First-principles data

Au5CuSn6 in P-31m, No. 162
functional: optPBE-vdW
remark: doubtful: it includes the strain energy of another functional's geometry
energy of formation: -0.11 eV/atom

CsCl-type ScZn
functional: DFT-r2SCAN
energy of formation: -0.42 eV/atom
measured: formation enthalpy -83 kJ/mol (298 K, high-temperature direct synthesis calorimetry)

AgCuIn2Se4 in I-42m, No. 121
functional: r²SCAN+D3(BJ)
energy of formation: -0.52 eV/atom

Hf6AlN in R-3, No. 148
functional: DFT-r2SCAN
energy of formation: -0.59 eV/atom

YbZn11 in I4_1/amd, No. 141
functional: DFT-r2SCAN
energy of formation: -0.21 eV/atom

Cd4ZnS4Se in R3m, No. 160
functional: DFT-PBEsol
energy of formation: -0.65 eV/atom

TiAuZn2 in F-43m
functional: BEEF-vdW
remark: doubtful: it includes the strain energy of another functional's geometry
energy of formation: -0.19 eV/atom

In3Au2Sb5 in C2/m, No. 12
functional: DFT-r2SCAN
energy of formation: -0.03 eV/atom

GaAl2As2Sb in Imm2, No. 44
functional: DFT-PBEsol
energy of formation: -0.29 eV/atom

HfZr2CN2 in I4/mmm, No. 139
functional: r²SCAN+rVV10
remark: doubtful: it includes the strain energy of another functional's geometry
energy of formation: -1.81 eV/atom

La5P4S in I4/mmm, No. 139
functional: DFT-HSE06
remark: doubtful: it includes the strain energy of another functional's geometry
energy of formation: -1.95 eV/atom

Tc2P3 in C2/m, No. 12
functional: DFT-PBEsol
energy of formation: -0.64 eV/atom